HSE06@PBE predicts that YTaO4 (space group P-4m2) has a theoretical direct band gap of 4.802 eV. Experimentally, YTaO4 (C2/c) has a band gap of 5.0 eV (transmittance).
PBE0@PBE gives SnPbCl₄ (space group R3̄m) (-3.6% biaxial strain in the (11-20) plane, other dimensions held) a theoretical direct band gap of 4.726 eV.
rev-vdW-DF2 predicts that CuK₂PCl₆ (space group Fm3̄m) (remark: doubtful: the gap is so narrow that the bands may be crossed or inverted) has a theoretical direct band gap of 1.390 eV.
rSCAN gives ZnCs₃Br₅ (space group I4/mcm) (-1.5% biaxial strain in the (001) plane) a theoretical direct band gap of 4.246 eV.
rSCAN gives TaLaO₄ (space group P4̄m2) a theoretical direct band gap of 2.956 eV.
GFN1-xTB (tight binding) gives Ti₂ZrHfSe₈ (space group C222) (-2.25% biaxial strain in the (010) plane) (remark: doubtful: the gap is so narrow that the bands may be crossed or inverted) a theoretical direct band gap of 0.051 eV.
PBE+D3(BJ) gives cubic CsPbBr3 (space group Pm-3m) (-3% uniaxial strain along [110]) a theoretical direct band gap of 1.430 eV.
DFT-PBEsol predicts that cubic Rb₂SiF₆ (+0.5% uniaxial strain along [001]) has a theoretical direct band gap of 7.232 eV.
DFT (LDA) predicts that Ge₄SSeTe₂ (space group Pm) (+1.12% shear strain between [100] and [010]) has a theoretical direct band gap of 0.475 eV.
HSE06@PBE predicts that Zn₂Cd₃MgS₆ (space group P3m1) (+1.5% uniaxial strain along [1-100], other dimensions held) has a theoretical direct band gap of 2.224 eV.
DFT-PBE predicts that ZrSrO₃ (space group Imma) (+2.4% shear strain between [010] and [001]) has a theoretical direct band gap of 3.731 eV.
RPBE predicts that YGaAl2N4 (space group P-42m) (+1.8% shear strain between [110] and [001]) has a theoretical direct band gap of 2.705 eV.
GW (G0W0 from PBE) predicts that ordered RuGe₀.₂₅Si₀.₇₅ (space group R3) (-0.75% uniaxial strain along [0001]) (remark: doubtful: the step to a band edge, which was taken from another method's bands, may not hold here) has a theoretical direct band gap of 0.387 eV.
r²SCAN+rVV10 predicts that SnZrS₄ (space group P3m1) (+4.5% shear strain between [1-100] and [0001]) has a theoretical direct band gap of 1.801 eV.
DFT-PBEsol gives LiI (space group Fm3̄m) a theoretical direct band gap of 4.361 eV. In experiments on LiI (Fm-3m), the band gap is 5.9 eV.
GLLB-SC gives ReSSe (space group P1̄) (+2% biaxial strain in the (001) plane) a theoretical direct band gap of 1.429 eV. In experiments on unstrained ReSSe (alloy, P-1), the optical gap is 1.39 eV (exciton peak in optical absorption).
hybrid DFT (HSE06) predicts that MgNa₄Te₂Cl₂ (space group I4/mmm) (remark: doubtful: the step to a band edge, which was taken from another method's bands, may not hold here) has a theoretical direct band gap of 2.118 eV.
HSE06@PBE gives an isolated sheet of LaOBiS₂ (+1.6% biaxial strain in its plane) a theoretical direct band gap of 1.355 eV.
DFT-PBEsol predicts that Ba2ZrTiO6 (space group P4/mmm) (-1.5% uniaxial strain along [001], other dimensions held) has a theoretical direct band gap of 2.058 eV.
hybrid DFT (HSE06) gives ZrTiO4 (space group P2/c) (+2.4% biaxial strain in the (001) plane) a theoretical direct band gap of 4.111 eV. Experiment gives unstrained ZrTiO4 (alloy, Pbcn) a band gap of 3.65 eV (diffuse reflectance at room temperature).
revPBE+D3(BJ) gives PbCsCl₂Br perovskite (space group P4/mmm) (+2.4% biaxial strain in the (100) plane, other dimensions held) a theoretical direct band gap of 2.041 eV. When unstrained PbCsCl2Br (alloy, Pnma) is measured, the band gap is 2.88 eV.
hybrid DFT (HSE06) predicts that AgBr (space group Fm-3m) (on the lattice of AgCl) has a theoretical direct band gap of 4.438 eV. When unstrained AgBr (phase not stated) is measured, the smallest direct gap is 4.44 eV (4.2 K, exciton peak plus binding energy, optical absorption).
DFT (r2SCAN) predicts that an isolated sheet of SnPb₅O₆ has a theoretical direct band gap of 2.668 eV.
hybrid DFT (HSE06) predicts that WSnLi₂O₆ (space group P4/m) has a theoretical direct band gap of 3.727 eV.
DFT-PBEsol gives wurtzite ZnTe (space group P6₃mc) (-3% uniaxial strain along [0001], other dimensions held) a theoretical direct band gap of 1.244 eV. Measurements on ZnTe (P63mc) find a band gap of 2.3 eV (nanostructure, micro-photoluminescence of single nanowires at room temperature).
optB86b-vdW predicts that InGa3Se3S (space group P3m1) has a theoretical direct band gap of 0.682 eV.
mBJ gives AlIn₃Sc₃N₇ (space group Cm) (+3% biaxial strain in the (001) plane) a theoretical direct band gap of 2.202 eV.
GW (G0W0 from PBE) gives cubic BaCl₂ (space group Fm3̄m) a theoretical direct band gap of 7.875 eV.
HSE06@PBE gives AlCsH₄ (space group I4̄m2) (on the lattice of RbAlH4) a theoretical direct band gap of 5.326 eV.
GW (G0W0 from LDA) predicts that t-HfO₂ has a theoretical direct band gap of 6.531 eV. Measurements on HfO2 (monoclinic, P21/c) find a smallest direct gap of 5.61 eV (powder, 300 K, diffuse reflectance).
hybrid DFT (HSE06) predicts that B1 NaCl (on the lattice of AgCl) has a theoretical direct band gap of 6.824 eV. Experiment gives unstrained NaCl (NaCl structure, Fm-3m) a band gap of 8.61 eV.
HSE06@PBE predicts that ordered KCl₀.₅Br₀.₅ (space group P4/mmm) has a theoretical direct band gap of 5.316 eV.